With PET-OMat-S (machine-learned potential), we obtain for 51R-SiC (R3m) a volume per atom of 10.5 Å³ per atom. In experiments on it, the volume is 10.34 Å³/atom (51-layer polytype, diffraction). With DFT (PBE), we obtain for In2AlAs3 (P3m1) a volume per atom of 27.5 Å³ per atom.